DFT results

| Crystal | Space group | Case | expt. | Theory | Result |
|---|---|---|---|---|---|
| rhombohedral Ti2Ta2Ru3Cu | R3m | - | - | r²SCAN | cell length a 4.391 Å; lattice constant c 21.58 Å; density ρ 11.40 g/cm^3; avg. NN distance rNN 2.679 Å; shortest interatomic contact 2.667 Å |
| Y2Mo2O7 pyrochlore | - | Mo-site W, site fraction 1/8 | - | r²SCAN | cell length a 10.27 Å; average nearest-neighbor distance at the 6-coordinate dopant site 1.974 Å; relative change in volume per atom 0.169 % |
| orthorhombic MgZnSe2 | Pmc21 | - | - | HSE06 | cell length a 4.118 Å; cell parameter along the b axis 7.160 Å; lattice constant c 6.724 Å; density ρ 4.148 g/cm^3; avg. NN distance rNN 2.496 Å; shortest interatomic contact 2.467 Å |
| orthorhombic SiS2 | Ibam | Rh substituting for Si, 10% Rh | - | rVV10 | cell length a 5.384 Å; cell parameter along the b axis 9.558 Å; lattice constant c 5.739 Å; average nearest-neighbor distance at the 4-coordinate dopant site 2.268 Å; relative change in volume per atom 0.928 % |
| monoclinic Tl2Sn2S3 | C2/c | Sn-site In, site fraction 1/8 | - | r²SCAN | cell length a 14.51 Å; cell parameter along the b axis 8.093 Å; lattice constant c 7.110 Å; average nearest-neighbor distance at the 4-coordinate dopant site 2.673 Å; relative change in volume per atom -0.028 % |
| U2Fe2Sn | P4/mbm | - | a = 7.296 Å (X-ray diffraction) | PBEsol | cell length a 7.173 Å; lattice constant c 3.315 Å; density ρ 13.76 g/cm^3; avg. NN distance rNN 2.657 Å; shortest interatomic contact 2.623 Å |
| tetragonal Hf3Ge2 | P4/mbm | - | a = 7.06, c = 3.72 Å (U3Si2 type) | r²SCAN | cell length a 7.116 Å; lattice constant c 3.701 Å |
| monoclinic Mn2Fe3Ni5 | P2/m | - | - | PBEsol | cell length a 6.051 Å; cell parameter along the b axis 2.447 Å; lattice constant c 7.523 Å |
| tetragonal Hf4IrAs | P4/mcc | - | - | r²SCAN | cell length a 6.476 Å; lattice constant c 5.572 Å; density ρ 13.95 g/cm^3; avg. NN distance rNN 2.767 Å; shortest interatomic contact 2.763 Å |
| trigonal Cd5HgSe3Te3 | P3m1 | Se-site I (site 1 of 3), site fraction 1/9 | - | r²SCAN | cell length a 4.547 Å; lattice constant c 22.15 Å; average nearest-neighbor distance at the 4-coordinate dopant site 3.097 Å; relative change in volume per atom 2.806 % |
| tetragonal Zn2SnGeP4 | I-4 | Zn-site Cu (site 2 of 2), x_Cu = 25% | - | r²SCAN | cell length a 5.511 Å; lattice constant c 10.98 Å; average nearest-neighbor distance at the 4-coordinate dopant site 2.288 Å; relative change in volume per atom -1.831 % |
| orthorhombic Ca4AuGa3 | Pmm2 | - | - | r²SCAN | cell length a 4.142 Å; cell parameter along the b axis 4.409 Å; lattice constant c 11.31 Å |
| Gd2Pd6In | P-3m1 | - | - | PBEsol | cell length a 5.662 Å; lattice constant c 6.003 Å; density ρ 10.64 g/cm^3; avg. NN distance rNN 2.671 Å; average nearest-neighbor distance around Gd (CN = 15) 3.221 Å |
| monoclinic RaAs3 | C2/m | Ra-site Cs, site fraction 1/8 | - | r²SCAN | cell length a 10.53 Å; cell parameter along the b axis 7.852 Å; lattice constant c 6.325 Å; average nearest-neighbor distance at the 10-coordinate dopant site 3.687 Å; relative change in volume per atom 0.856 % |
| SrPbTeO6 | P312 | - | - | HSE06 | cell length a 5.438 Å; lattice constant c 5.342 Å |
| tetragonal CdMo23Ir8 | I-4m2 | - | - | r²SCAN | cell length a 9.944 Å; lattice constant c 9.993 Å |
| orthorhombic CaZnHf2N4 | Cmcm | Ca-site Sc, site fraction 1/4 | - | r²SCAN | cell length a 3.240 Å; cell parameter along the b axis 10.80 Å; lattice constant c 11.37 Å; average nearest-neighbor distance at the 2-coordinate dopant site 2.179 Å; relative change in volume per atom -0.550 % |
| rhombohedral Cd4Zn3S4Se3 | R3m | S-site P (site 3 of 4), site fraction 1/12 | - | r²SCAN | cell length a 4.071 Å; lattice constant c 70.90 Å; average nearest-neighbor distance at the 4-coordinate dopant site 2.446 Å; relative change in volume per atom 0.118 % |
| cubic Sr2HfAlO6 | Fm-3m | Sr-site Zr, site fraction 1/8 | - | r²SCAN | cell length a 7.884 Å; relative change in volume per atom -0.809 % |
| rhombohedral Cd3Sn3WO12 | R3 | - | - | r²SCAN | cell length a 9.480 Å; lattice constant c 8.972 Å |
| rhombohedral Ba4As | R-3m | - | - | r²SCAN | cell length a 9.285 Å; lattice constant c 11.37 Å |
| tetragonal SrTiO3 | I4/mcm | Sr-site Pb, site fraction 1/8 | - | r²SCAN | cell length a 5.524 Å; lattice constant c 7.834 Å; average nearest-neighbor distance at the 12-coordinate dopant site 2.787 Å; relative change in volume per atom 0.295 % |
| rhombohedral Hf2PtNiSi2 | R3m | - | - | r²SCAN | cell length a 4.186 Å; lattice constant c 20.52 Å; density ρ 10.67 g/cm^3; avg. NN distance rNN 2.516 Å; shortest interatomic contact 2.469 Å |
| hexagonal InVSe2 | P-6m2 | In-site Cd, site fraction 1/9 | - | r²SCAN | cell length a 3.331 Å; lattice constant c 8.979 Å; average nearest-neighbor distance at the 8-coordinate dopant site 3.205 Å; relative change in volume per atom -0.839 % |
| Cd3ZnSe4 | Pmm2 | Mg substituting for Zn, 1 in 4 | - | r²SCAN | cell length a 4.256 Å; cell parameter along the b axis 8.536 Å; lattice constant c 6.040 Å; average nearest-neighbor distance at the 4-coordinate dopant site 2.580 Å; relative change in volume per atom 0.904 % |
| Zr7TaC4N4 | Pm | - | - | r²SCAN | cell length a 7.797 Å; cell parameter along the b axis 3.214 Å; lattice constant c 7.864 Å |
| rhombohedral Al6As5Sb | R3 | Sb-site P, site fraction 1/4 | - | r²SCAN | cell length a 7.001 Å; lattice constant c 19.95 Å; average nearest-neighbor distance at the 4-coordinate dopant site 2.404 Å; relative change in volume per atom -1.518 % |
| stannite Cu2HgSnTe4 | - | - | a = 6.191, c = 12.263 Å (stannite, 300 K) | r²SCAN | cell length a 6.257 Å; lattice constant c 12.40 Å |
| SrHf3N4 | P63/mmc | - | - | r²SCAN | cell length a 3.252 Å; lattice constant c 22.33 Å |
| SrTiPt2Al | I-4m2 | Ge substituting for Al, 1 in 5 | - | r²SCAN | cell length a 4.193 Å; lattice constant c 11.48 Å; average nearest-neighbor distance at the 4-coordinate dopant site 2.617 Å; relative change in volume per atom -0.319 % |
| tetragonal Sr4Bi2Sb | I-42d | Sb-site Si, site fraction 1/4 | - | r²SCAN | cell length a 10.08 Å; lattice constant c 10.10 Å; average nearest-neighbor distance at the 8-coordinate dopant site 3.499 Å; relative change in volume per atom -0.665 % |
| Al5B20C2N23 | P1 | close pair | - | r²SCAN | cell length a 6.574 Å; cell parameter along the b axis 8.126 Å; lattice constant c 7.954 Å; shortest C–C distance 1.750 Å |